DFT results

## Ce3 Hg1 O7 Rb1 (space group C2/m, no. 12)
DFT (r2SCAN) results
mean atomic volume: 17.4 Å³/atom

## Er1 Mg2 O5 Sc1 (space group Pbam, no. 55), ISPIN = 1
r2SCAN+U results
mean atomic volume: 10.9 Å³/atom

## O7 Ta2 Zr1 (space group R-3m, no. 166)
r2SCAN+rVV10 results
mean atomic volume: 10.6 Å³/atom

## magnesium fluoride (space group P-31m, no. 162), ISPIN = 1
r2SCAN+rVV10 results
mean atomic volume: 10.6 Å³/atom
lab value: MgF2 (P42/mnm): volume 10.73 Å³/atom (diffraction)

## C4H2O2N4Se9 (space group C2, no. 5)
HSE06+D3 results
mean atomic volume: 19.2 Å³/atom

## Ti5V2MnC8 (space group I4/mmm)
DFT (r2SCAN) results
mean atomic volume: 9.6 Å³/atom

## Ir1 Mo3 Te5 (space group P-1, no. 2)
r2SCAN+rVV10 results
mean atomic volume: 27.5 Å³/atom

## Cu1 Mo1 S6 Te2 (space group P1, no. 1)
r2SCAN+rVV10 results
mean atomic volume: 24.2 Å³/atom

## TiSnWO7 (space group P21/c)
r2SCAN+rVV10 results
mean atomic volume: 11.4 Å³/atom

## Al2 Ca1 Hf1 O6 (space group I4_1/a, no. 88)
DFT (r2SCAN) results
mean atomic volume: 11.1 Å³/atom

## Cu2Zr6O13 (space group P-1), no spin
DFT (r2SCAN) results
mean atomic volume: 12.6 Å³/atom

## Ge2 Si1 (space group P-1, no. 2)
DFT (r2SCAN) results
mean atomic volume: 21.8 Å³/atom